{"compound": "cotunnite HfO2", "space_group": "Pnma", "system": "-0.75% biaxial strain in the (100) plane", "method": "r²SCAN", "strain energy [meV per atom]": 1.652, "avg. in-plane stress (+ = tension) [GPa]": -3.402}
{"compound": "Ge2Sb2S5", "space_group": "Cm", "method": "GGA-PBEsol", "ΔEf [eV/atom]": -0.25}
{"compound": "zinc-blende gallium nitride", "system": "biaxial ε∥ = -1.2%, (001) plane", "method": "GGA-PBEsol", "ε(0)": 10.3, "observed": "unstrained GaN (zincblende, F-43m): static permittivity = 9.4 (300 K)"}
{"compound": "GeSiN2O", "space_group": "Cm", "method": "HSE06@PBE", "computed minimum direct band gap [eV]": 4.929}
{"compound": "B1 scandium antimonide", "method": "SevenNet-0 (machine-learned potential)", "bulk modulus K [GPa]": 53, "observed": "bulk modulus = 58 GPa (powder, synchrotron X-ray diffraction under pressure)"}
{"compound": "Mn4AuZn3", "space_group": "P4/mmm", "system": "ε = +1% along [100], all other strain components zero", "method": "MACE-MPA-0 (machine-learned potential)", "strain energy [meV per atom]": 0.459, "stress along the uniaxial loading direction (positive for tension) [GPa]": 0.995}
{"compound": "Hf3SiO8", "space_group": "Cmmm", "system": "atomic ordering with Pmmm symmetry", "method": "r²SCAN", "theoretical density [g/cm³]": 8.578, "mean nearest-neighbour distance [angstrom]": 1.915, "unit-cell parameter a [angstrom]": 6.579, "unit cell dimension b [angstrom]": 6.589, "lattice constant c [angstrom]": 6.177}
{"compound": "AlB3N3Sb", "space_group": "P3m1", "method": "PBE+D3(BJ)", "average DOS within approximately ±0.2 eV of the Fermi level [states/eV per atom]": 0.109}
{"compound": "NbWTa2S3Te3Se2", "space_group": "P3m1", "system": "-3% biaxial strain in (0001), no Poisson relaxation", "method": "rVV10", "mean nearest-neighbour distance [angstrom]": 2.599, "minimum distance from W to its nearest neighbors [angstrom]": 2.571, "longest W bond length in the first coordination shell [angstrom]": 2.745}
{"compound": "Ge3Se2O4", "space_group": "C2", "method": "DFT-LDA", "electron band mass [m₀]": 0.30}
{"compound": "Al2InN3", "space_group": "Cmc21", "system": "+1.5% biaxial strain in the (001) plane", "method": "GGA-PBE", "unit-cell parameter a [angstrom]": 9.981, "unit cell dimension b [angstrom]": 5.740, "lattice constant c [angstrom]": 5.202, "theoretical density [g/cm³]": 4.698, "mean nearest-neighbour distance [angstrom]": 1.967, "minimum distance from N to its nearest neighbors [angstrom]": 1.919}
{"compound": "V3Au2Zn", "space_group": "I-42d", "method": "GGA-PBE", "atomic volume [Å3/atom]": 16.7}
{"compound": "SnSi3Ge4", "space_group": "Amm2", "system": "biaxial ε∥ = -3%, (001) plane", "method": "GGA-PBE", "strain energy [meV per atom]": 17.44, "avg. in-plane stress (+ = tension) [GPa]": -4.022}
{"compound": "HfZrSe4", "space_group": "P-4m2", "method": "GGA-PBE", "theoretical density [g/cm³]": 6.731, "mean nearest-neighbour distance [angstrom]": 2.685, "unit-cell parameter a [angstrom]": 4.629, "lattice constant c [angstrom]": 6.741, "average of the 2 shortest interatomic distances from the Se site [angstrom]": 2.685}
{"compound": "GaBN2", "space_group": "R3m", "method": "GGA-PBEsol", "C13 [GPa]": 113.1, "C33 [GPa]": 660.7, "C44 [GPa]": 132.2, "Poisson's ratio νH in the Hill approximation": 0.269, "hardness (Vickers, empirical estimate) [GPa]": 20.29, "polycrystalline longitudinal sound velocity [km s⁻¹]": 8.983}
{"compound": "Ta3V3GaGe", "space_group": "R3", "system": "at 20 GPa", "method": "GGA-PBEsol", "unit-cell parameter a [angstrom]": 6.809, "lattice constant c [angstrom]": 8.240, "theoretical density [g/cm³]": 12.62, "mean nearest-neighbour distance [angstrom]": 2.451, "minimum distance from Ga to its nearest neighbors [angstrom]": 2.651, "longest Ga bond length in the first coordination shell [angstrom]": 2.729}
{"compound": "LiSrP", "space_group": "P-62m", "method": "r²SCAN+rVV10", "remark": "doubtful: it includes the strain energy of another functional's geometry", "ΔEf [eV/atom]": -1.12}
{"compound": "CuIn2Sn2", "space_group": "C2/c", "system": "-4.5% uniaxial strain along [010], other dimensions held", "method": "GGA-PBEsol", "remark": "doubtful", "stress along the uniaxial loading direction (positive for tension) [GPa]": -4.202}
{"compound": "In4GaSb5", "space_group": "R3m", "system": "under uniaxial strain of -1% in the [11-20] direction", "method": "PET-OMAD-S (machine-learned potential)", "strain energy [meV per atom]": 0.562, "stress along the uniaxial loading direction (positive for tension) [GPa]": -0.558}
{"compound": "Sr2CaFeO4", "space_group": "Pmmm", "method": "GGA-PBE", "net magnetic moment μ [μB per atom]": 0.42}
{"compound": "PbHfO2S", "space_group": "P4/mmm", "system": "at 12 GPa", "method": "PET-MAD-S 1.6 (machine-learned potential)", "atomic volume [Å3/atom]": 16.0}
{"compound": "NbP", "space_group": "I41md", "method": "GGA-PBEsol", "bulk modulus K [GPa]": 203, "observed": "bulk modulus = 207 GPa (synchrotron XRD in a diamond anvil cell)"}
{"compound": "LaPb2TaO6", "space_group": "C2/m", "method": "GGA-PBE", "remark": "doubtful: it includes the strain energy of another functional's geometry", "ΔEf [eV/atom]": -2.35}
{"compound": "ZnCdCu2F8", "space_group": "Cmme", "method": "r²SCAN", "net magnetic moment μ [μB per atom]": 0.17}